Computed values

## ordered AlP$_{0.5}$As$_{0.5}$ (space group #156), at a pressure of 1.5 GPa
HSE06@PBE results
calculated band gap: 2.3 eV

## ordered TiS$_{1.5}$Se$_{0.5}$, 2D form
GGA-PBE results
avg. NN distance r$_{NN}$: 2.444 Å
distance between the outermost atomic planes: 3.022 Å
a: 3.439 Å
unit cell dimension b: 5.961 Å
average distance from the Ti site to its 6 nearest neighbors: 2.464 Å

## CoAgSi$_{2}$ (space group #31)
GGA-PBEsol results
atomic volume: 14 Å^3/atom

## SC16 AlAs
HSE results
calculated band gap: 1.0 eV
measured: AlAs (F-43m): band gap 2.16 eV (approximate)

## HgCl2 (space group R-3m)
rev-vdW-DF2 results
polycrystalline shear modulus in the Voigt-Reuss-Hill approximation: 4.06 GPa
isotropic Young's modulus in the Voigt–Reuss–Hill (VRH) scheme: 11.47 GPa
C11: 41.94 GPa
C12: 28.78 GPa
C13: 13.02 GPa

## ordered In$_{0.5}$Al$_{0.5}$Sb (space group #8), -1% (100) biaxial strain
r²SCAN results
density of states within about 0.2 eV of the Fermi energy: 0.398 states/eV per atom

## Na4H3F (space group Pm-3m), +0.5% uniaxial strain along [110]
PET-OMat-S (machine-learned potential) results
atomic volume: 14 Å^3/atom

## ordered TiS$_{0.5}$Se$_{1.5}$ (space group #156)
rev-vdW-DF2 results
polycrystalline shear modulus in the Voigt-Reuss-Hill approximation: 17.65 GPa
isotropic Young's modulus in the Voigt–Reuss–Hill (VRH) scheme: 46.36 GPa
C11: 128.7 GPa
C12: 43.56 GPa
C13: 15.74 GPa
C33: 38.86 GPa

## MoCoNi (space group #107), lattice parameters set to FeCoNi values
GGA-PBEsol results
density of states within about 0.2 eV of the Fermi energy: 1.047 states/eV per atom
average Fermi velocity: 3.100 10⁵ m/s
spin polarization near the Fermi level: -16.40 %
largest on-site spin moment: 0.301 μ_B

## YScInN3 (space group I4mm)
PET-OMAD-S (machine-learned potential) results
E$_{f}$: -1.2 eV per atom

## SnGeSiS$_{6}$ (space group #9), at a pressure of 2 GPa
r²SCAN results
calculated direct band gap: 2.181 eV

## PdAg$_{3}$ (space group #139), -1.5% axial strain in the [001] direction
GGA-PBEsol results
density of states within about 0.2 eV of the Fermi energy: 0.289 states/eV per atom
average Fermi velocity: 9.999 10⁵ m/s

## ZrMoGeSi$_{3}$ (space group #38)
GGA-PBE results
atomic volume: 16 Å^3/atom

## ordered Cd$_{0.5}$Hg$_{0.5}$Te (space group #115)
Stillinger-Weber (force field) results
polycrystalline shear modulus in the Voigt-Reuss-Hill approximation: 17.07 GPa
isotropic Young's modulus in the Voigt–Reuss–Hill (VRH) scheme: 45.15 GPa
C11: 67.39 GPa
C12: 26.27 GPa
C13: 33.76 GPa
C33: 59.77 GPa

## Ge$_{2}$BiSc$_{3}$Te$_{8}$ (space group #6)
r²SCAN results
average distance from the Sc site to its 6 nearest neighbors: 3.031 Å

## InAl$_{2}$Sb$_{3}$ (space group #156), +1% axial strain in the [1-100] direction
GGA-PBE results
average strain perpendicular to the loading direction: -0.245 %

## Cd$_{3}$S$_{2}$Se (space group #156)
LDA results
calculated direct band gap: 0.454 eV

## AgMg$_{2}$GaSe$_{4}$ (space group #31), +3.6% (010) biaxial strain
GGA-PBEsol results
electron effective mass: 0.13 m_e

## SnTiO3 (space group Amm2)
GGA-PBEsol results
atomic volume: 12 Å^3/atom

## L21 Ni$_{2}$MgSn
GGA-PBEsol results
atomic volume: 14 Å^3/atom
measured: volume 14.17 Å³/atom (diffraction)

## Pb3S2Te (space group Cmmm)
PBE0 results
remark: doubtful: it includes the strain energy of another functional's geometry
energy per atom referenced to the I4/mmm atomic arrangement: 5.180 meV per atom

## WMoS4 (space group P-6m2), on the lattice of WVS4
PBE+D3(BJ) results
avg. NN distance r$_{NN}$: 2.399 Å
average distance from the Mo site to its 6 nearest neighbors: 2.395 Å

## Ga$_{3}$PAsSb (space group #156)
GGA-PBE results
lowest Γ-point phonon frequency excluding acoustic modes (imaginary reported as negative): 43.69 cm^-1

## B2 MgLu (space group #221)
GGA-PBE results
density of states within about 0.2 eV of the Fermi energy: 1.104 states/eV per atom
average Fermi velocity: 3.764 10⁵ m/s
polarization-averaged intraband plasma energy: 4.729 eV
ρ$_{0λ}$ averaged over transport directions: 10.21 10⁻¹⁶ Ω m²

## ordered GaSe$_{0.5}$S$_{0.5}$ (space group #156)
PBE+D3(BJ) results
atomic volume: 23 Å^3/atom

## TiO$_{2}$ (space group #137)
SevenNet-0 (machine-learned potential) results
remark: doubtful: the cell is unstable against strain in DFT
C11: 223.9 GPa
C12: 299.2 GPa
C13: 48.70 GPa
C33: 84.32 GPa
C44: -55.67 GPa

## TaWTe$_{4}$, 2D form
GGA-PBE results
avg. NN distance r$_{NN}$: 2.760 Å
distance between the outermost atomic planes: 3.809 Å
a: 3.620 Å
unit cell dimension b: 6.271 Å
average distance from the Te site to its 3 nearest neighbors: 2.783 Å

## In6GeSSe4, sheet
HSE results
remark: doubtful: this k-mesh is coarse for a metal
work function φ: 4.3 eV

## CaFe2O4 (space group I41/amd)
PET-OMat-S (machine-learned potential) results
remark: doubtful: it relaxed to a cell whose proportions differ from the given one's by over 8%
incompressibility: 141 GPa
measured: CaFe2O4 (Pnma): bulk modulus 159 GPa (single crystal, single-crystal X-ray diffraction under pressure)

## CuGaSSe (space group #25), lattice parameters set to CuInSSe values
HSE03 results
calculated band gap: 0.6 eV
measured: unstrained CuGaSSe (I-42d): optical gap 1.92 eV (absorption)

## zinc blende CdS, at a pressure of 1 GPa
GGA-PBEsol results
remark: doubtful
average electronic part of the relative permittivity: 6.502
n$_{∞}$ (orientational average): 2.550
measured: CdS (hawleyite, F-43m) at ambient pressure: refractive index 2.5 (at 589 nm); CdS (zincblende, F-43m) at ambient pressure: electronic permittivity 5.27

## orthorhombic ZnSb (space group Pbca)
LDA results
atomic volume: 23 Å^3/atom
measured: volume 24.41 Å³/atom (diffraction)